## triclinic Sc$_{4}$BBr$_{3}$Cl$_{2}$ (P-1), iodine incorporated on the bromine sublattice (I$_\text{Br}$) (site 1 of 2), 1 in 9
DFT-LDA results
average DOS within approximately ±0.4 eV of the Fermi level: 0.410 states/eV per atom

## BaUTe4 (C2/m)
PBEsol+SOC results
average DOS within approximately ±0.4 eV of the Fermi level: 1.019 states/eV per atom
maximum site-projected spin moment: 1.737 Bohr magnetons
largest absolute orbital contribution to an atom's magnetic moment: 2.822 Bohr magnetons

## tetragonal SnSrS$_{2}$F (P4/nmm), neutral strontium vacancy (V$_\text{Sr}$), 40-atom cell
r²SCAN+SOC results
remark: doubtful
average DOS within approximately ±0.4 eV of the Fermi level: 0.254 states/eV per atom

## cubic TbB$_{6}$ (Pm-3m), lanthanum incorporated on the terbium sublattice (La$_\text{Tb}$), 1 in 4
HSE06 hybrid DFT results
remark: doubtful: the cells may be in different spin or electronic states, so their differences needn't come from the stated change
average DOS within approximately ±0.4 eV of the Fermi level: 0.118 states/eV per atom
spin polarization near E$_{F}$: -8.23 %
total spin magnetic moment of the cell: 18.18 Bohr magnetons
maximum site-projected spin moment: 6.021 Bohr magnetons

## ZrNb3N4 (P-6m2)
r²SCAN+SOC results
average DOS within approximately ±0.4 eV of the Fermi level: 0.253 states/eV per atom

## orthorhombic Ni$_{2}$B (Pnma)
r²SCAN+rVV10 results
average DOS within approximately ±0.4 eV of the Fermi level: 0.578 states/eV per atom

## ScAsTe (P4/nmm), Ge substituting for As, 1 in 8
r2SCAN meta-GGA results
average DOS within approximately ±0.4 eV of the Fermi level: 0.299 states/eV per atom

## cubic Y$_{4}$AsSe$_{3}$ (Pm-3m), lanthanum incorporated on the yttrium sublattice (La$_\text{Y}$) (next to 2 As and 4 Se), 1 in 16
HSE06 hybrid DFT results
average DOS within approximately ±0.4 eV of the Fermi level: 0.399 states/eV per atom

## monoclinic Ni$_{2}$Hf$_{3}$Si$_{4}$ (C2/m)
r2SCAN meta-GGA results
average DOS within approximately ±0.4 eV of the Fermi level: 0.343 states/eV per atom

## tetragonal ZrScN$_{2}$ (P4/mmm)
r2SCAN meta-GGA results
remark: doubtful
average DOS within approximately ±0.4 eV of the Fermi level: 0.226 states/eV per atom

## TbC3O6H3 (R3m)
DFT (PBEsol) results
average DOS within approximately ±0.4 eV of the Fermi level: 0.433 states/eV per atom
spin polarization near E$_{F}$: -100 %
maximum site-projected spin moment: 5.869 Bohr magnetons
expt.: ordered moment = 8.86 μB (for Tb, 1.5 K, neutron powder diffraction in a 3 T field)

## tetragonal NiCo$_{5}$Ir (I4mm), indium incorporated on the iridium sublattice (In$_\text{Ir}$), 1 in 5
r2SCAN meta-GGA results
average DOS within approximately ±0.4 eV of the Fermi level: 0.893 states/eV per atom
spin polarization near E$_{F}$: -57.26 %
maximum site-projected spin moment: 2.017 Bohr magnetons

## orthorhombic Pt$_{2}$Ru$_{3}$W$_{3}$ (Pmmm), neutral platinum vacancy (V$_\text{Pt}$), 32-atom cell
HSE06 hybrid DFT results
average DOS within approximately ±0.4 eV of the Fermi level: 0.486 states/eV per atom

## hexagonal Cu$_{2}$Ni$_{3}$La (P6/mmm)
DFT (PBEsol) results
average DOS within approximately ±0.4 eV of the Fermi level: 0.685 states/eV per atom

## orthorhombic Zn$_{3}$IrHf$_{4}$ (Pmmm), neutral hafnium vacancy (V$_\text{Hf}$) (next to 6 Hf, 4 Ir and 4 Zn), 32-atom cell
optB88-vdW results
average DOS within approximately ±0.4 eV of the Fermi level: 0.544 states/eV per atom

## tetragonal BiSn$_{2}$Pt$_{9}$ (P4/mmm), neutral tin vacancy (V$_\text{Sn}$), 24-atom cell
HSEsol results
average DOS within approximately ±0.4 eV of the Fermi level: 0.406 states/eV per atom

## cubic Zn$_{4}$ZrY (F-43m), neutral zinc vacancy (V$_\text{Zn}$), 24-atom cell
MGGAC results
average DOS within approximately ±0.4 eV of the Fermi level: 0.882 states/eV per atom

## Ca2Ir4Ga3Al (P-4m2), In substituting for Ga (4-fold site), 1 in 12
DFT (PBEsol) results
average DOS within approximately ±0.4 eV of the Fermi level: 0.425 states/eV per atom

## tetragonal ordered Ta$_{0.8}$Nb$_{0.2}$ (I4/m)
r2SCAN meta-GGA results
average DOS within approximately ±0.4 eV of the Fermi level: 1.281 states/eV per atom

## tetragonal RuIr$_{2}$TaSi$_{2}$ (I4mm)
rev-vdW-DF2 results
remark: doubtful: the average over energy may be far from the value at the Fermi level itself, and can even change the other way
average DOS within approximately ±0.4 eV of the Fermi level: 0.313 states/eV per atom

## Sc4PdZnAl2 (R-3m)
HSE06 hybrid DFT results
average DOS within approximately ±0.4 eV of the Fermi level: 0.420 states/eV per atom

## orthorhombic ordered BaAg$_{2}$Sb$_{0.5}$As$_{1.5}$ (C222), lead incorporated on the arsenic sublattice (Pb$_\text{As}$) (5-fold site), 1 in 9
DFT-LDA results
average DOS within approximately ±0.4 eV of the Fermi level: 0.344 states/eV per atom

## ScIrBi (F-43m), neutral Sc-on-Ir antisite, 24-atom cell
HSE06 hybrid DFT results
average DOS within approximately ±0.4 eV of the Fermi level: 0.481 states/eV per atom

## tetragonal TaHf$_{2}$Ge$_{2}$ (P4/mbm)
r2SCAN meta-GGA results
average DOS within approximately ±0.4 eV of the Fermi level: 0.394 states/eV per atom

## rhombohedral PtCoRh$_{2}$La$_{6}$ (R3), silver incorporated on the rhodium sublattice (Ag$_\text{Rh}$) (next to 1 Co and 6 La), 1 in 8
optB88-vdW results
average DOS within approximately ±0.4 eV of the Fermi level: 0.763 states/eV per atom

## MnP-type PdSi (Pnma), gallium incorporated on the palladium sublattice (Ga$_\text{Pd}$), 1 in 16
HISS results
average DOS within approximately ±0.4 eV of the Fermi level: 0.240 states/eV per atom

## InTi$_{2}$N MAX phase, calcium incorporated on the titanium sublattice (Ca$_\text{Ti}$), 1 in 16
r2SCAN meta-GGA results
average DOS within approximately ±0.4 eV of the Fermi level: 0.490 states/eV per atom

## orthorhombic Al$_{3}$IrSc$_{4}$ (Pmmm), neutral antisite scandium on the iridium sublattice (Sc$_\text{Ir}$), 32-atom cell
HSE06 hybrid DFT results
average DOS within approximately ±0.4 eV of the Fermi level: 0.382 states/eV per atom

## anti-CdI2-type Ti$_{2}$O (P-3m1), nitrogen incorporated on the oxygen sublattice (N$_\text{O}$), 5.56% N
HISS results
average DOS within approximately ±0.4 eV of the Fermi level: 0.228 states/eV per atom

## monoclinic RuMoNb$_{3}$ (C2/c), vanadium incorporated on the molybdenum sublattice, 1 in 6
HSE06 hybrid DFT results
average DOS within approximately ±0.4 eV of the Fermi level: 0.339 states/eV per atom

## TiTaCo2 (P4/mmm), neutral Ti-on-Ta antisite, 32-atom cell
MGGAC results
average DOS within approximately ±0.4 eV of the Fermi level: 0.734 states/eV per atom

## MoTe2 (P21/m)
mTASK results
average DOS within approximately ±0.4 eV of the Fermi level: 0.241 states/eV per atom